Crystal & Symmetry & System & Method & Cell volume per atom [Å³/atom] & measured \\
\hline
In2PAs & P-4m2 & - & DFT-LDA & 25.9 & - \\
MgCuPCl & Pmm2 & -0.75% uniaxial strain along [100] & PW91 & 22.6 & - \\
Nb3WO8 & C2/m & - & GGA-PBEsol & 11.5 & - \\
KNbO3 & Pm-3m & +2.25% biaxial strain in the (001) plane & GGA-PBEsol & 13.1 & unstrained KNbO3 (P4mm): volume 12.98 Å³/atom (diffraction) \\
AuLa & Cmcm & - & SevenNet-0 (machine-learned potential) & 28.2 & - \\
Al₆Se₇ & P2₁/m & (100)-plane biaxial strain: +1% & GGA-PBE & 22.0 & - \\
Ti8Si5Ge3 & P2/m & +3% uniaxial strain along [001] & PET-OMAD-S (machine-learned potential) & 14.8 & - \\
aluminium titanate (Al₂TiO₅) & Cmc2₁ & uniaxial strain ε = +1% along [010] & GGA-PBEsol & 10.3 & - \\
NbMo3N4 & P-6m2 & +2% biaxial strain in the (10-10) plane & r²SCAN & 10.5 & - \\
Ni₃PdCo₃Fe & P4̄m2 & - & EAM (force field) & 11.7 & - \\